Computed values

[r2SCAN] Al2IrO6 (P4_2/mnm): modulus of elasticity in shear = 129 GPa, modulus of elasticity = 329 GPa
[r2SCAN] Cr3Te2S2 (C2/m): modulus of elasticity in shear = 31 GPa, modulus of elasticity = 79 GPa
[r²SCAN+rVV10] brucite (Mg(OH)2): modulus of elasticity in shear = 46 GPa, modulus of elasticity = 109 GPa [experiment: shear modulus 33.4 GPa (Brillouin elastic constants)]
[r2SCAN] MgTe (F-43m): modulus of elasticity in shear = 14 GPa, modulus of elasticity = 37 GPa
[r2SCAN] colquiriite-type LiCaCoF6: modulus of elasticity in shear = 36 GPa, modulus of elasticity = 93 GPa
[r2SCAN] Ca3FeO6 (R-3): modulus of elasticity in shear = 39 GPa, modulus of elasticity = 105 GPa
[r2SCAN] Ca4As2S (I-42d): modulus of elasticity in shear = 29 GPa, modulus of elasticity = 73 GPa
[r²SCAN+rVV10] CaIn2As2 (P6_3/mmc): modulus of elasticity in shear = 35 GPa, modulus of elasticity = 86 GPa